Calculated properties

We ran PET-OMat-S (machine-learned potential) on ordered PbSe0.2Te0.8 in #160 (remark: doubtful: it relaxed to a cell whose proportions differ from the given one's by over 8%; without LO-TO splitting) and found that its highest zone-center phonon is 135 cm-1.

We ran DFT (r2SCAN) on TlGeI3 in R-3 (remark: without LO-TO splitting) and found that its highest zone-center phonon is 168 cm-1.

When LiIrBi2O6 in R3 (-3.6% biaxial strain in the (11-20) plane, other dimensions held) is calculated with PET-OMat-S (machine-learned potential) (remark: without LO-TO splitting), the highest zone-center phonon is 638 cm-1.

We ran DFT (r2SCAN) on NaHf2N3 (sodium hafnium nitride) in #164 (remark: without LO-TO splitting) and found that its highest zone-center phonon is 651 cm-1.

We ran DFT (r2SCAN) on Mg4SnSe2Te3 in R3m (-2% biaxial strain in the (0001) plane) (remark: without LO-TO splitting) and found that its highest zone-center phonon is 302 cm-1.

When Sr3SeTe2 in #164 is calculated with DFT-LDA (remark: without LO-TO splitting), the highest zone-center phonon is 169 cm-1.

When iodine(I) bromide in #14 is calculated with rVV10 (remark: without LO-TO splitting), the highest zone-center phonon is 200 cm-1.

We ran DFT (PBEsol) on Rb2CAs2 in #12 (remark: without LO-TO splitting) and found that its highest zone-center phonon is 1102 cm-1.

When Co7Cu intermetallic in #225 is calculated with hybrid DFT (HSE06) (remark: without LO-TO splitting), the highest zone-center phonon is 286 cm-1.

When AgO2F6 in #2 (under 1 GPa) is calculated with HSE06+D3(BJ) (remark: doubtful: the cell isn't fully relaxed; without LO-TO splitting), the highest zone-center phonon is 2013 cm-1.

We ran PET-OMAD-S (machine-learned potential) on Zn3CdSe3Te in #160 (remark: without LO-TO splitting) and found that its highest zone-center phonon is 230 cm-1.

When molybdenum diarsenide in #12 (+1.6% biaxial strain parallel to (001), zero out-of-plane strain) is calculated with DFT (PBEsol) (remark: without LO-TO splitting), the highest zone-center phonon is 288 cm-1.

When ceria (CeO2) in Fm-3m is calculated with DFT (r2SCAN) (remark: without LO-TO splitting), the highest zone-center phonon is 435 cm-1. Measurements on it find a highest zone-centre phonon of 464 cm⁻¹ (cubic fluorite, ceramic, 300 K, Raman scattering).

When CaAgPtGe2 in I-4m2 is calculated with DFT (PBEsol) (remark: without LO-TO splitting), the highest zone-center phonon is 243 cm-1.

We ran PET-OMat-S (machine-learned potential) on RhAl7 intermetallic in #123 (remark: without LO-TO splitting) and found that its highest zone-center phonon is 347 cm-1.

When Mn2FeIn intermetallic in #216 is calculated with DFT (r2SCAN) (remark: not the ground state; without LO-TO splitting), the highest zone-center phonon is 212 cm-1.

When ScZrNi2 in Fm-3m is calculated with DFT (r2SCAN) (remark: without LO-TO splitting), the highest zone-center phonon is 242 cm-1.

When La3NiAg2 intermetallic in #123 is calculated with DFT (PBEsol) (remark: without LO-TO splitting), the highest zone-center phonon is 114 cm-1.

We ran DFT (r2SCAN) on yttrium orthotantalate in #12 (remark: without LO-TO splitting) and found that its highest zone-center phonon is 854 cm-1. In the lab, YTaO4 (M fergusonite (monoclinic)) shows a highest zone-centre phonon of 825 cm⁻¹ (Raman-active modes only, Raman spectroscopy).

When Sb2S2Te in #166 is calculated with optB86b-vdW (remark: without LO-TO splitting), the highest zone-center phonon is 251 cm-1.

When MgGa2PbN4 (magnesium gallium lead nitride) in #121 (lattice fixed to that of MgGa2SnN4) is calculated with DFT (r2SCAN) (remark: without LO-TO splitting), the highest zone-center phonon is 645 cm-1.

We ran DFT (r2SCAN) on ordered HgS0.75Se0.25 in #160 (remark: without LO-TO splitting) and found that its highest zone-center phonon is 275 cm-1.

When Cs2SeI4 in #139 (+2.4% biaxial strain parallel to (001), zero out-of-plane strain) is calculated with r2SCAN+D3(BJ) (remark: without LO-TO splitting), the highest zone-center phonon is 136 cm-1.

We ran SevenNet-l3i5 (machine-learned potential) on Zn2GaAl2 intermetallic in #164 (remark: without LO-TO splitting) and found that its highest zone-center phonon is 231 cm-1.